According to PET-MAD-S 1.6 (machine-learned potential), Cu$_8$Ru (No. 139) (9 GPa) (remark: without LO-TO splitting) has a highest optical phonon frequency at Γ of 257 cm-1. According to PBEsol, anti-Ruddlesden-Popper Ca$_4$OSb$_2$ (remark: without LO-TO splitting) has a highest optical phonon frequency at Γ of 346 cm-1. At the r²SCAN level, HfMo (No. 227) (remark: without LO-TO splitting) shows a highest optical phonon frequency at Γ of 182 cm-1. At the r²SCAN level, SnGe5Si2 (Cmm2) (+1.5% biaxial strain in the (001) plane) (remark: without LO-TO splitting) shows a highest optical phonon frequency at Γ of 378 cm-1. At the PBEsol level, Ga$_4$N$_6$ScY (No. 156) (remark: without LO-TO splitting) shows a highest optical phonon frequency at Γ of 728 cm-1. At the rVV10 level, ordered In$_2$Se$_{2.5}$S$_{0.5}$ (No. 8) (uniaxial [010] strain of -2.4%) (remark: without LO-TO splitting) shows a highest optical phonon frequency at Γ of 265 cm-1. At the r²SCAN level, Pt$_5$Zn (No. 65) (remark: without LO-TO splitting) shows a highest optical phonon frequency at Γ of 191 cm-1. According to r2SCAN+D3(BJ), BaO$_6$SSe (No. 146) (ε$_{biax}$ = +1.6% in the (0001) plane, all other strains zero) (remark: without LO-TO splitting) has a highest optical phonon frequency at Γ of 1251 cm-1. According to LDA, LiPtSnZn (No. 216) (remark: without LO-TO splitting) has a highest optical phonon frequency at Γ of 335 cm-1. At the MACE-MPA-0 (machine-learned potential) level, Ba2GeO4 (I4/mmm) (remark: without LO-TO splitting) shows a highest optical phonon frequency at Γ of 510 cm-1. At the HSE06 level, B19 PdTi (No. 51) (strained +3.38% in shear between [001] and [100]) (remark: without LO-TO splitting) shows a highest optical phonon frequency at Γ of 250 cm-1. At the PET-OMat-S (machine-learned potential) level, As$_2$Cu$_2$EuSr (No. 164) (remark: without LO-TO splitting) shows a highest optical phonon frequency at Γ of 204 cm-1. According to LDA, Pb$_4$SSe$_2$Te (No. 123) (ε$_{biax}$ = +1% in the (001) plane, all other strains zero) (remark: without LO-TO splitting) has a highest optical phonon frequency at Γ of 187 cm-1. According to r²SCAN, Ag$_2$GeMgS$_4$ (No. 121) (remark: without LO-TO splitting) has a highest optical phonon frequency at Γ of 371 cm-1. According to PBEsol, LiPd2Sn (Fm-3m) (remark: without LO-TO splitting) has a highest optical phonon frequency at Γ of 358 cm-1. According to r²SCAN, monoclinic Ga$_2$S$_3$ (No. 9) (4 GPa) (remark: without LO-TO splitting) has a highest optical phonon frequency at Γ of 418 cm-1. As measured, Ga2S3 (Cc) at ambient pressure has a highest zone-centre phonon of 411 cm⁻¹ (powder, infrared spectroscopy).